ordered W0.5Mo0.5Si2(100) surface [Cmmm], 9.0 Å thick film | r2SCAN | E_vac − EF 4.25 eV
χ-WCo3 | AM05 (remark: doubtful: the smearing may have much effect on the result) | maximum local spin moment 0.001 μB
RuTe2 [Pa-3] | PET-MAD-S 1.6 (machine-learned potential) | mean atomic volume 22.3 Å³ per atom; vs experimental value: volume 21.75 Å³/atom (diffraction)
C49 TiSi2(001) surface [Cmcm], 7.2 Å thick film | PBEsol (remark: doubtful) | D(E) averaged from about 0.2 eV below to about 0.2 eV above EF 0.462 states/eV per atom
BiSbMnFeO6 [R3] | PBEsol | net magnetic moment μ 0.70 Bohr magnetons per atom
HfZrS6 [Pm] | MACE-MPA-0+D3(BJ) (machine-learned potential) | heat of formation -1.37 eV per atom
titanium vanadium telluride TiVTe4 [P2/m] | rVV10 | heat of formation -0.44 eV per atom
cubic YSn3(111) surface, 8.1 Å thick film | PBEsol | mean nearest-neighbour distance 3.176 Å | slab thickness between the outermost nuclei 5.558 Å | minimum atomic pair distance r_min 3.102 Å
ordered Cd0.75Hg0.25Te [Cm] | PBEsol | heat of formation -0.30 eV per atom
ordered Ga0.25Al0.75Sb0.5As0.5 [Amm2] | r2SCAN (remark: doubtful) | average electron effective mass 0.17 m₀
Mg3Au [P63/mmc], (0001) surface, 12.7 Å film | PBEsol | E_vac − EF 3.38 eV
In2SeS [P63mc] | PET-OMat-S+D3(BJ) (machine-learned potential) (remark: without LO-TO splitting) | highest optical phonon frequency at Γ 269 cm-1
perovskite NaZnF3(001) surface, 5.4 Å thick film | PBEsol | calculated direct band gap 3.930 eV
ordered InGa0.5Al0.5O3 [R3], neutral Li(i) center, 40 atoms/cell | PBE | largest displacement magnitude among host-lattice atoms 0.354 Å
yttrium ruthenium silicide YRu2Si2 [I4/mmm] | LAK | D(E) averaged from about 0.4 eV below to about 0.4 eV above EF 0.457 states/eV per atom
Pt3Te5Se [R3], neutral V(Te) center (site 2 of 3), pure-element reservoirs, 36-atom supercell | PBE | E_form 1.42 eV
TiPtSe2Te2 [Pm], neutral V(Ti) center, pure-element reservoirs, 24-atom supercell | r²SCAN+rVV10 (remark: doubtful: it includes the strain energy of another functional's geometry) | E_form 3.94 eV
InGa3Se4 [Cm] | HSE06@PBE | calculated E_gap 1.41 eV
ZnSnI5Br, sheet | HSE06@PBE (remark: doubtful) | electron affinity 4.94 eV
hafnium zirconium nitride Hf2Zr2N3 [R3m], (11-20) face, 4.8 Å thick film | PBE | calculated E_gap 0.00 eV
GeSi3 [Pmn21], neutral Ge vacancy, 32-atom cell, Si-rich | PBEsol | E_form 3.49 eV
In6AlP2As5 [Cm] | PBE | calculated max. energy gap near EF 0.222 eV | calculated energy gap between occupied and unoccupied states 0.222 eV
indium chloride InCl, (001) film, ~9 Å thick, outermost In replaced by Ag | PBEsol | ionisation energy 5.99 eV
Hf2TaSi9C12 [P31m] | PBE | crystal density 5.528 g/cc | mean nearest-neighbour distance 1.932 Å | cell length a 5.505 Å | cell length c 10.70 Å | mean Ta–neighbor distance (4 nearest neighbors) 2.055 Å | mean Hf–neighbor distance (4 nearest neighbors) 2.135 Å